Cs2GeSeTe (space group P21/m); SevenNet-0 (machine-learned potential); bulk modulus B_0 8 GPa
Lu4Sc2IrO12 (space group P1); r2SCAN+D3(BJ); formation energy from the elements -3.26 eV per atom
Pt4CoV5(1 1 0) surface (space group P4/mmm, No. 123), film thickness 3.8 Å; DFT-HSE06; electron work function 4.70 eV
delta-TiH2(1 1 1) surface (space group Fm-3m, No. 225), film thickness 10.1 Å; DFT-PBEsol; calculated band gap 0.00 eV; vs measured: bulk TiH2 (Fm-3m): band gap 0 eV (metallic, no gap)